Simulation summary

Task: estimate the GGA-PBEsol result for Hf$_{3}$P$_{2}$ in No. 62.
Answer: density of states within about 0.4 eV of the Fermi level 0.449 states/eV per atom

Task: estimate the GGA-PBE result for Pb4TeSe3 in Pm-3m.
Answer: energy of mixing from PbTe and PbSe in the Fm-3m structure 24.99 meV/atom

Task: estimate the HSE result for a (111) film of Cs2GeCl6 (about 11 Å thick, with Cu for the outermost Cs).
Answer: calculated band gap 1.23 eV

Task: estimate the PBE0@PBE result for a (010)-oriented Cd$_{2}$SeTe$_{2}$Zn surface in No. 44 (t$_{film}$ = 4.3 Å).
Answer: calculated band gap 3.09 eV

Task: estimate the GGA-PBE result for a neutral Al vacancy defect (Vac$_\text{Al}$) in AlAsInP in No. 25 (32-atom cell, chemical potentials of the pure elements).
Answer: formation energy 4.30 eV

Q: What does GGA-PBE give for a (110)-oriented ordered InP$_{0.5}$As$_{0.5}$ surface in No. 122 (t$_{film}$ = 4.3 Å)?
A: The ionization energy is 5.25 eV.

Task: estimate the GGA-PBEsol result for the (110) surface of CoRu in P4/mmm (10.8 Å film) (remark: doubtful).
Answer: magnetic moment 0.33 μB per atom

Q: What does r²SCAN give for a (10$\bar{1}$0)-oriented wurtzite HgTe surface (t$_{film}$ = 15.9 Å)?
A: The surface energy is 0.12 J/m².

Q: What does MEAM (force field) give for a neutral Ir interstitial in fcc Ir in Fm-3m (27-atom cell, from the pure elements)?
A: The formation energy is 18.35 eV.

Task: estimate the GGA-PBE result for a (0001)-oriented Ni3Ti-type Pd$_{3}$Ti surface (t$_{film}$ = 4.5 Å).
Answer: work function 4.96 eV

Task: estimate the GGA-PBE result for F substituting for O in Zr4Pd2O in Fd-3m (1 in 4) (remark: doubtful: it includes the strain energy of another functional's geometry).
Answer: substitution energy 2.08 eV

Task: estimate the GGA-PBE result for a (11$\bar{2}$0)-oriented CdMnTe$_{2}$ surface in No. 164 (t$_{film}$ = 8.5 Å).
Answer: mean distance to the nearest neighbour 2.873 Å, distance between the film's outermost nuclei 8.246 Å and shortest distance between two atoms 2.842 Å

Task: estimate the SevenNet-l3i5 (machine-learned potential) result for spinel LiTi2O4 in Fd-3m.
Answer: volume 10.8 Å³ per atom
Experimentally, it has a volume of 10.55 Å³/atom (diffraction).

Q: What does rigid-ion Morse (force field) give for the (001) surface of ZnSnO3 in C2/m (5.9 Å film)?
A: The surface energy is 1.07 J/m².

Q: What does GGA-PBEsol give for a neutral Nb vacancy defect (Vac$_\text{Nb}$) in B$_{4}$NbW in No. 187 (48-atom cell, chemical potentials of the pure elements) (remark: doubtful: it includes the strain energy of another functional's geometry)?
A: The formation energy is 5.23 eV.

Task: estimate the r²SCAN result for Cl replacing Te (Cl$_\text{Te}$) in Hf$_{2}$S$_{2}$SeTe in No. 156 (on 1 of 4 sublattice sites).
Answer: density of states within about 0.4 eV of the Fermi level 0.276 states/eV per atom